DFT results

Crystal	Space group	Functional	Volume [Å³/atom]	lab value
orthorhombic Bi1 O9 Rh1 Se3	P2_12_12_1	DFT-r2SCAN	15	-
Y3CoGa	C2/m	DFT-r2SCAN	24	-
tetragonal La3 Sn12 Y1	P4/mmm	DFT-r2SCAN	27	-
SrNiZn2Ga	Imm2	DFT-r2SCAN	19	-
trigonal Ba3 O9 Pd1 Te2	P-3m1	DFT-r2SCAN	15	-
orthorhombic Sn2 Y3 Zn9	Immm	DFT-r2SCAN	19	-
Rb2NaLiTe2	Ibam	r2SCAN+rVV10	34	-
monoclinic Cl4 Ga1 I1 Mn1	C2/m	r2SCAN+U+rVV10	30	-
orthorhombic Y1 Zn1	Pnma	DFT-r2SCAN	23	Y1 Zn1 (Pm-3m): volume 22.56 Å³/atom (diffraction)
C15H14O4S	P-1	r2SCAN+rVV10	9	-
HfZrFeSi2	C2/m	DFT-r2SCAN	16	-
monoclinic bismuth sesquioxide	Pm	DFT-r2SCAN	17	Bi2O3 (P-421c): volume 16.88 Å³/atom (diffraction)
monoclinic Mo1 Ti2	C2/m	DFT-r2SCAN	16	-
monoclinic Ag2 K3 Rb1 Sb2	Pm	r2SCAN+rVV10	34	-
Ba2Pd3In5	Ibam	DFT-r2SCAN	26	-
tetragonal Ag1 Ge2 Ni1 Sr1	I-4m2	DFT-r2SCAN	19	-
rhombohedral As6 Hf4 O24 Sr1	R-3	DFT-r2SCAN	16	-
MnIr5Zn2B2	P4/mbm	DFT-r2SCAN	13	-
MoFe2 Laves phase	P6_3/mmc	DFT-r2SCAN	13	-
monoclinic Cl6 Pa1 Tl2	P2_1/c	r2SCAN+rVV10	30	-
rhombohedral C1 Ce1 N4 U4	R-3m	DFT-r2SCAN	15	-
tetragonal Nb5 Ta4 Ti1	P4/mmm	DFT-r2SCAN	18	-
monoclinic Ni1 O6 Pu1 Sr1	C2/c	r2SCAN+U	14	-
Cu2P	Fm-3m	DFT-r2SCAN	13	-